Simulation summary

Within r2SCAN+rVV10, without spin-orbit coupling, averaged at 300 K, over all directions, rock-salt MnTe is found to have an average hole effective mass of 0.28 m_0. Experimentally, MnTe (hexagonal, P63/mmc) has a hole mass of 0.47 m_e (5e+19 carriers per cm³, 77 to 240 K, p-type, from thermopower).

Within r2SCAN meta-GGA, MgTa2O6 in P-31m is found to have a shear modulus of elasticity of 71 GPa and a Young's modulus of 182 GPa.

K4Pd2GeSi9S24 in P4/n was studied in r2SCAN meta-GGA, where its formation enthalpy equals -0.9 eV atom⁻¹.

Within r2SCAN+rVV10, CsNaAgSb in P-3m1 is found to have a bulk modulus of 19 GPa.

the spinel Lu2CdSe4 (3 1 0) surface was studied in r2SCAN+rVV10, where its surface formation energy equals 0.8 J m⁻².

Within r2SCAN meta-GGA, YReB4 in Pbam is found to have a formation enthalpy of -0.6 eV atom⁻¹.

TiNb4S4 in R-3m was studied in r2SCAN meta-GGA, where its volume per atom equals 16 Å³/atom.

Within r2SCAN+rVV10, PdVTe2 in Pmna is found to have a volume per atom of 24 Å³/atom.

Within r2SCAN meta-GGA, the MgPdSe (3 3 1) surface in F-43m (remark: perhaps lowered by a distortion) is found to have a surface formation energy of 0.5 J m⁻².

Within r2SCAN+rVV10, the In3Si4S3 (0001) surface in P-3m1 is found to have a surface formation energy of 0.1 J m⁻².

Ba4Fe3Cr(SO4)8 in P-1 was studied in r2SCAN+U (remark: the magnetic order is undecided), where its maximum atomic magnetic moment μ_max equals 3.49 Bohr magnetons, its net magnetization equals 0.00 T and its ferromagnetic stabilization energy relative to the lowest competing magnetic order equals -1 meV per magnetic atom.

Within r2SCAN+rVV10, ZnSe in P-3m1 is found to have a volume per atom of 28 Å³/atom. When ZnSe (F-43m) is measured, the volume is 22.55 Å³/atom (diffraction).

Within HSE06 hybrid DFT, LiGaSe2 in Pna21 is found to have a computed smallest valence-to-conduction band separation at the same k-point of 3.26 eV. In experiments on it, the band gap is 3.66 eV (at 80 K, from the optical absorption edge, on a single crystal).

rutile GeO2 in P42/mnm was studied in DD-r2SCANH with spin-orbit coupling, where its computed band-gap energy equals 5.1 eV. Experimentally, GeO2 (P42/mnm) has a band gap of 4.68 eV (rutile).

Zn2PtO4 in P2/c was studied in r2SCAN meta-GGA, where its bulk modulus equals 174 GPa.

Ru2ZnSn in P4/mmm was studied in r2SCAN+rVV10 (remark: the magnetic order is undecided), where its maximum atomic magnetic moment μ_max equals 0.20 Bohr magnetons, its net magnetization equals 0.08 T, its Fermi-level spin polarization magnitude equals 36 % and its ferromagnetic stabilization energy relative to the lowest competing magnetic order equals 2 meV per magnetic atom.

Li3Zn4VS8 in P-4 was studied in r2SCAN meta-GGA, where its shear modulus of elasticity equals 20 GPa and its Young's modulus equals 54 GPa.

the Ge2SiP4 (1 0 1) surface in I-42m was studied in r2SCAN meta-GGA (remark: perhaps lowered by a distortion), where its surface formation energy equals 0.8 J m⁻².

CdRh2S4 in Fd-3m was studied in r2SCAN meta-GGA, where its volume per atom equals 19 Å³/atom.

Cd4Te3S in I-42m was studied in HSE06 hybrid DFT, where its computed smallest valence-to-conduction band separation at the same k-point equals 1.50 eV and its computed band-gap energy (incl. SOC) equals 1.27 eV.

Within r2SCAN meta-GGA, KTi20O8N16 in P-3m1 is found to have a volume per atom of 11 Å³/atom.

Within r2SCAN meta-GGA, the (111) surface of Fe3AlSi2 in P4/mmm (no spin) is found to have a surface formation energy of 2.8 J m⁻².

Within r2SCAN meta-GGA, NaBa4SiS4 in I-4 is found to have a volume per atom of 32 Å³/atom.

Ag9Au17Sb in Imm2 was studied in r2SCAN meta-GGA, where its density ρ equals 15.43 g cm⁻³, its signed distance to the hull of all other phases (positive above) equals 24 meV atom⁻¹, its cohesive energy equals 3.25 eV atom⁻¹ and its density of states at the Fermi energy equals 0.25 per eV per atom.

CsAu3Ga4 in P4/mmm was studied in r2SCAN+rVV10, where its shear modulus of elasticity equals 13 GPa and its Young's modulus equals 34 GPa.

Within r2SCAN meta-GGA, the NaLaMgTeO6 (0 0 1) surface in P21 is found to have a surface formation energy of 1.0 J m⁻².

Within DFT (PBEsol), ZnTa3S6 in P63/mcm is found to have a formation enthalpy of -1.1 eV atom⁻¹.

Within r2SCAN meta-GGA, orthorhombic Ca2Ge is found to have a formation enthalpy of -0.7 eV atom⁻¹.

double perovskite Ba2YTaO6 in Fm-3m was studied in r2SCAN meta-GGA, where its magnetic moment equals 0.0 μB per atom.

La2MgGeO6 in R-3 was studied in r2SCAN+U, where its formation enthalpy equals -3.2 eV atom⁻¹.

LuTe3 in P-1 was studied in r2SCAN+D4, where its signed distance to the hull of all other phases (positive above) equals 108 meV atom⁻¹ and its density of states at the Fermi energy equals 0.19 per eV per atom.

Within HSE06 hybrid DFT, K4ZnO3 in P-1 is found to have a computed band-gap energy of 3.2 eV.